Calculated properties

inverse spinel In2MgS4 (Imma) / revTPSS / computed E_g 1.18 eV
Ag5SbS4 (Cmc21), on the r2SCAN structure / GLLB-SC / computed E_g 1.33 eV; vs expt.: band gap 1.6 eV (stephanite)
Rh2S3 (Pbcn), r2SCAN-optimized structure / CAM-B3LYP / computed E_g 3.67 eV; vs expt.: band gap 0.8 eV (orthorhombic, thermal gap)
Zn2CaN2 (P-3m1), r2SCAN-optimized structure / LAK / computed E_g 1.42 eV; vs expt.: band gap 1.9 eV (crystalline Zn2CaN2, powder, 300 K, optical absorption)
VAgK2S4 (Fddd), geometry: r2SCAN-rVV10 / r²SCAN with spin-orbit coupling / computed E_g 1.53 eV
Mg3Sb2 (P-3m1) / vdW-DF2 / computed E_g 0.00 eV; vs expt.: band gap 0.82 eV (hexagonal)
wurtzite-stannite CdCu2SiS4, r2SCAN-optimized structure / r²SCAN0 / computed E_g 3.27 eV; vs expt.: band gap 2.45 eV (wurtz-stannite, 300 K, indirect)
monazite CePO4 / PBE / computed E_g 0.23 eV
zinc-blende HgSe (F-43m) / HSE06, corrected for spin-orbit coupling / computed E_g 0.00 eV; vs expt.: band gap 0.0 eV (zero-gap material)
Pb2RbCl5 (P21/c) / vdW-DF2 / computed E_g 3.50 eV; vs expt.: band gap 4.83 eV (monoclinic)
Ti2SrBaO6 (Fm-3m) / B3LYP / computed E_g 3.54 eV; vs expt.: Ba0.5Sr0.5TiO3 (alloy, Pm-3m): optical gap 3.2 eV (film, spin-coated at 8000 rpm on Si, annealed at 850 C, Tauc plot from reflectance)
Sn2K2S5 (C2/c), geometry: r2SCAN-rVV10 / CAM-B3LYP / computed E_g 4.95 eV; vs expt.: band gap 2.36 eV (monoclinic)